Formula & Space group & System & Theory & Remark & Result & lab value \\
\hline
3C-SiC & F-43m & -2.4% uniaxial strain along [001] & GFN1-xTB (tight binding) & without LO-TO splitting & ω$_{max}$(Γ) 698 cm-1 & unstrained SiC (3C (zinc blende), F-43m): highest zone-centre phonon = 797.5 cm⁻¹ (292 K, FTIR reflectance) \\
CaMnSiO$_5$ & C2/c & - & PBE+U & - & average volume per atom 11 Å³ per atom & - \\
alpha-cristobalite SiO$_2$ & P4$_1$2$_1$2 & - & PBE+D3(BJ)-ATM & - & electron effective mass 0.52 m₀ & SiO2 (amorphous): electron mass = 0.5 m_e (film, tunnelling effective mass, thermally grown thin oxide, Fowler-Nordheim tunnelling) \\
In$_3$NPAs & P3m1 & - & PET-OMAD-S (machine-learned potential) & - & average volume per atom 23 Å³ per atom & - \\
NaH2P3O9 & P-1 & - & LAK & doubtful: it includes the strain energy of another functional's geometry & enthalpy of formation -2.1 eV atom⁻¹ & - \\
Se & Pm-3m & - & PBE+D3(BJ) & - & DOS near E$_F$ (about ±0.2 eV) 0.478 states/eV per atom; mean Fermi speed 16.36 10⁵ m/s; relative total energy (P3221 phase taken as zero) 100.5 meV/atom & - \\
BaAl$_2$TiO$_6$ & R32 & - & DFT-PBE & doubtful: it includes the strain energy of another functional's geometry & enthalpy of formation -2.6 eV atom⁻¹ & - \\
Fe$_4$IrPb$_7$ & Cm & - & DFT-PBE & - & average volume per atom 23 Å³ per atom & - \\
Sn$_3$SSe$_5$ & P3m1 & same cell size and shape as Pt$_3$SSe$_5$ & DFT (r2SCAN) & - & DOS near E$_F$ (about ±0.2 eV) 0.165 states/eV per atom & - \\
Hf2TiSe6 & P-3m1 & - & hybrid DFT (HSE06) & - & calculated minimum vertical band gap 0.871 eV & - \\
PbSi$_5$Ge$_6$ & P3m1 & -1% strain applied along the [0001] axis & DFT-PBE & - & avg. transverse strain ε$_T$ 0.234 % & - \\
NaCaLaBr$_6$ & P312 & - & AM05 & - & compression modulus 24 GPa & - \\
LaYAl$_2$O$_6$ & Fm$\bar{3}$m & - & DFT-PBEsol & - & average volume per atom 10 Å³ per atom & - \\
K6CTe & P-6m2 & - & DFT-PBE & doubtful & DOS near E$_F$ (about ±0.2 eV) 0.425 states/eV per atom & - \\
cubic CsSnBr3 & Pm-3m & -1% biaxial strain in the (110) plane & DFT (LDA) & - & energy relative to the unstrained structure 0.948 meV/atom; average in-plane normal stress (+ tensile, − compressive) -0.413 GPa & - \\
HgZnTe2 & R3m & +2.4% biaxial strain in the (11-20) plane & DFT-PBE & - & calculated E$_g$ 0.0 eV & - \\